Simulation summary

formula  symmetry  case  theory  remark  result  lab value
CaCd2Ga2N4  Cm  on the lattice of CaMg2Ga2N4  PBEsol  doubtful  mean electronic relative permittivity 7.995; long-wavelength refractive index (mean over directions) 2.828  -
orthorhombic disilicon dinitride oxide (Si2N2O)  Cmc2_1  -  r2SCAN+D3(BJ)  -  mean electronic relative permittivity 3.194; long-wavelength refractive index (mean over directions) 1.787  refractive index 1.74 (at 589 nm, least principal value)
rhombohedral ordered Zn0.25Cd0.75Te0.75Se0.25  R3m  -  r2SCAN  doubtful: two programs disagree under PBEsol  mean electronic relative permittivity 7.449; long-wavelength refractive index (mean over directions) 2.729  -
monoclinic Zn2Sn3O8  C2/m  -  r2SCAN+D3(BJ)-ATM  -  mean electronic relative permittivity 3.938; long-wavelength refractive index (mean over directions) 1.984  -
tetragonal ordered AlP0.4As0.6  I-4m2  +2% biaxial strain in the (110) plane  BLYP  -  mean electronic relative permittivity 8.619; long-wavelength refractive index (mean over directions) 2.936  -
tetragonal CsAuC2  P4_2/mmc  -  LDA  -  mean electronic relative permittivity 3.833; long-wavelength refractive index (mean over directions) 1.958; birefringence (extraordinary less ordinary index) -0.416  -
β-BaZrP2O8  -  -  LDA+U  -  mean electronic relative permittivity 3.132; long-wavelength refractive index (mean over directions) 1.770; birefringence (extraordinary less ordinary index) -0.008  -
orthorhombic Sn4O2F2IBr  Cmm2  -  PBEsol  -  mean electronic relative permittivity 6.967; long-wavelength refractive index (mean over directions) 2.639  -
Li2MgCl2Br2  Cmmm  -  LDA  -  mean electronic relative permittivity 3.201; long-wavelength refractive index (mean over directions) 1.789  -
triclinic ordered CdGe0.5Si0.5As0.5P1.5  P1  -  r2SCAN  -  mean electronic relative permittivity 10.74; long-wavelength refractive index (mean over directions) 3.277  -
monoclinic ordered ZnSiAs1.5P0.5  C2  -  PBEsol  doubtful  mean electronic relative permittivity 12.38; long-wavelength refractive index (mean over directions) 3.518  -
trigonal RbPbTlBr6  P312  -  PBEsol  -  mean electronic relative permittivity 3.705; long-wavelength refractive index (mean over directions) 1.925  -
tetragonal ordered AlP0.25As0.5Sb0.25  I-42m  -  PBEsol  doubtful  mean electronic relative permittivity 10.08; mean lattice thermal conductivity at 300 K 30.97 W/(m K); lattice thermal conductivity across the c axis at 300 K 31.93 W/(m K); lattice thermal conductivity along the c axis at 300 K 29.07 W/(m K); mean lattice thermal conductivity at 300 K with a single isotope of each element 31.39 W/(m K); long-wavelength refractive index (mean over directions) 3.175  -
tetragonal SrCuTeF  P4/nmm  -1.2% uniaxial strain along [100]  r2SCAN  -  mean electronic relative permittivity 6.023; long-wavelength refractive index (mean over directions) 2.454  -
monoclinic Cs2TlInTe2  Pm  -  PBEsol  -  mean electronic relative permittivity 7.438; long-wavelength refractive index (mean over directions) 2.727  -
tetragonal aluminum phosphide (AlP)  P4_2/mnm  +3% biaxial strain in the (100) plane  PBEsol  doubtful  mean electronic relative permittivity 8.320; long-wavelength refractive index (mean over directions) 2.884  unstrained AlP (cubic, F-43m): electronic permittivity 7.4; unstrained AlP (zincblende, F-43m): refractive index 3 (at 500 nm)